First-principles data

Compound & Space group & System & Functional & Remark & Result & expt. \\
\hline
CdZn4S2Se3 & R3m & - & r2SCAN & - & ΔE$_{f}$ -0.85 eV atom⁻¹ & - \\
Ba$_{3}$Mg$_{4}$Zn$_{2}$Sb$_{6}$ & P31m & -1.6% uniaxial strain along [11-20] & PBEsol & - & hole effective mass (harmonic mean over directions) 0.180 m_0; E$_{strained}$ − E$_{unstrained}$ 1.524 meV atom⁻¹; σ (uniaxial, tension positive) -0.983 GPa & - \\
Fe$_{6}$Co$_{5}$Ni & Immm & - & PBEsol & - & D(E) averaged from about 0.4 eV below to about 0.4 eV above E$_{F}$ 0.954 states/eV per atom; near-E$_{F}$ spin polarization -66.60 %; Hill-averaged shear modulus G$_{H}$ 76.18 GPa; VRH-averaged elastic modulus E 204.6 GPa; largest on-site spin moment 2.724 μB; Poisson's ratio (Voigt–Reuss–Hill average) 0.343 & - \\
Cd$_{4}$Mg$_{3}$S$_{2}$Se$_{5}$ & R3m & - & HSE06 & - & unit-cell parameter a 3.901 angstrom; lattice constant c 67.15 angstrom; ρ$_{calc}$ 5.525 g/cm³; ⟨d$_{NN}$⟩ 2.744 angstrom; minimum first-shell distance around S 2.661 angstrom; longest S bond length in the first coordination shell 2.756 angstrom & - \\
Zr$_{5}$Te$_{4}$ & I4/m & +3% uniaxial strain along [100] & PBEsol & - & mean atomic volume 24.6 Å³/atom & unstrained Zr5Te4 (I4/m): volume 24.74 Å³/atom (293 K, diffraction) \\
SrO$_{4}$ (strontium superoxide) & C2/c & - & SevenNet-l3i5 (machine-learned potential) & - & ΔE$_{f}$ -1.09 eV atom⁻¹ & - \\
ZnMnSi & P4/nmm & - & PBEsol & not the ground state & K$_{0}$ 140 GPa & - \\
Pt$_{3}$AuPd$_{2}$Cu$_{6}$ & I4mm & +3% biaxial strain in the (100) plane & SG4 & doubtful: the average over energy may be far from the value at the Fermi level itself, and can even change the other way & D(E) averaged from about 0.4 eV below to about 0.4 eV above E$_{F}$ 0.841 states/eV per atom & - \\
CdGa4Bi4Se & R3m & - & PET-OMAD-S (machine-learned potential) & - & elastic stiffness coefficient c$_{44}$ 14.23 GPa; Poisson's ratio (Voigt–Reuss–Hill average) 0.327; polycrystalline P-wave velocity 3.011 km s⁻¹; aggregate shear-wave velocity V$_{S}$ 1.527 km s⁻¹; Debye temperature from elastic constants 162.2 K & - \\
Co3GeSi & Cmcm & spins ferromagnetic & PBEsol & - & D(E) averaged from about 0.4 eV below to about 0.4 eV above E$_{F}$ 0.771 states/eV per atom; near-E$_{F}$ spin polarization -19.71 %; largest on-site spin moment 0.586 μB & - \\
Ti$_{4}$C$_{2}$AsSe & P$\bar{6}$m2 & - & MACE-MPA-0 (machine-learned potential) & - & K$_{0}$ 169 GPa & - \\
ZrB$_{12}$ (zirconium dodecaboride) & Fm$\bar{3}$m & - & PBEsol+SOC & - & ΔE$_{f}$ -0.23 eV atom⁻¹ & - \\
ordered Cd$_{0.6}$Zn$_{0.4}$Te$_{0.8}$Se$_{0.2}$ & Cm & at 6 GPa & r2SCAN & - & hole effective mass (harmonic mean over directions) 0.244 m_0 & - \\
Hg$_{6}$S$_{2}$Se$_{3}$Te & Pm & - & PET-MAD-S 1.6 (machine-learned potential) & - & ΔE$_{f}$ -0.23 eV atom⁻¹ & - \\
alpha-cristobalite GeO2 & P41212 & - & PET-OMat-S (machine-learned potential) & without LO-TO splitting & highest phonon wavenumber at q = 0 (without LO–TO splitting) 889 cm-1 & GeO2 (rutile-type, P42/mnm): highest zone-centre phonon 873 cm⁻¹ (300 K, micro-Raman spectroscopy) \\
YSeH & P$\bar{6}$m2 & - & SCAN & - & mean atomic volume 16.6 Å³/atom & - \\
Lu$_{3}$PdNi$_{2}$ & P4/mmm & +2% biaxial strain in the (100) plane, other dimensions held & MACE-MPA-0 (machine-learned potential) & - & E$_{strained}$ − E$_{unstrained}$ 9.996 meV atom⁻¹; mean in-plane stress σ$_{∥}$ (positive = tensile) 4.086 GPa & - \\
Li$_{2}$CaGe & Fm$\bar{3}$m & - & rev-vdW-DF2 & - & mean atomic volume 17.7 Å³/atom & - \\
ordered AgSn$_{0.5}$Ge$_{0.5}$SiP$_{3}$ & P1 & P1 order with 43% unlike pairs & r2SCAN & - & ΔE$_{f}$ -0.08 eV atom⁻¹ & - \\
C$_{9}$H$_{9}$ClN$_{2}$O$_{2}$ & P$\bar{1}$ & +1.6% biaxial strain in the (001) plane & rVV10 & - & hole effective mass (harmonic mean over directions) 2.787 m_0; E$_{strained}$ − E$_{unstrained}$ 0.269 meV atom⁻¹; mean in-plane stress σ$_{∥}$ (positive = tensile) 0.288 GPa & - \\
Sr$_{2}$C$_{3}$ & Pnnm & - & HSE06 & - & ΔE$_{f}$ -0.06 eV atom⁻¹ & - \\
AgNa$_{2}$Cl$_{3}$ & P$\bar{3}$m1 & - & PET-OMAD-S (machine-learned potential) & - & K$_{0}$ 30 GPa & - \\
Ta4IrCd3 & Pmmm & - & r2SCAN & - & mean atomic volume 17.8 Å³/atom & - \\
Au$_{4}$Pd$_{4}$Ge & I4/mmm & - & MACE-MPA-0 (machine-learned potential) & - & K$_{0}$ 129 GPa & - \\
ordered Hf$_{0.5}$Ti$_{1.5}$CSe & P3m1 & - & PET-OMat-S (machine-learned potential) & - & elastic stiffness coefficient c$_{44}$ 123.1 GPa; Poisson's ratio (Voigt–Reuss–Hill average) 0.209; polycrystalline P-wave velocity 6.413 km s⁻¹; aggregate shear-wave velocity V$_{S}$ 3.890 km s⁻¹; Debye temperature from elastic constants 528.9 K & - \\
Y$_{6}$AsS$_{4}$ & Cmcm & on the lattice of Sc6AsS4 & PBEsol & - & D(E) averaged from about 0.4 eV below to about 0.4 eV above E$_{F}$ 0.507 states/eV per atom; Hill-averaged shear modulus G$_{H}$ 62.65 GPa; VRH-averaged elastic modulus E 169.2 GPa; Poisson's ratio (Voigt–Reuss–Hill average) 0.350; polycrystalline P-wave velocity 6.625 km s⁻¹; aggregate shear-wave velocity V$_{S}$ 3.180 km s⁻¹ & - \\
Ba3Bi2N7 & I4/mmm & - & PBEsol & - & D(E) averaged from about 0.4 eV below to about 0.4 eV above E$_{F}$ 1.062 states/eV per atom & - \\
TiW8 & I4/mmm & - & MACE-MPA-0 (machine-learned potential) & - & K$_{0}$ 333 GPa & - \\
MgVN$_{2}$ & R$\bar{3}$m & spins alternating (0001) planes & PBEsol & - & D(E) averaged from about 0.4 eV below to about 0.4 eV above E$_{F}$ 0.466 states/eV per atom; largest on-site spin moment 0.241 μB; energy relative to the ferromagnetically initialized configuration -0.06 meV per V atom & - \\
Hf2NbS5Te & P3m1 & - & r²SCAN+rVV10 & - & K$_{0}$ 37 GPa & - \\
Pt$_{3}$In & I4/mmm & - & HSE06 & - & Debye temperature from elastic constants 218.7 K & Pt3In (Cu3Au type, Pm-3m): Debye temperature 272 K (calorimetric, extrapolated to 0 K) \\
ordered Sn$_{0.25}$Ge$_{0.75}$O$_{2}$ & C2/m & -1% uniaxial strain along [100] & PET-OMAD-S+D3(BJ) (machine-learned potential) & - & E$_{strained}$ − E$_{unstrained}$ 0.577 meV atom⁻¹; σ (uniaxial, tension positive) -1.879 GPa & - \\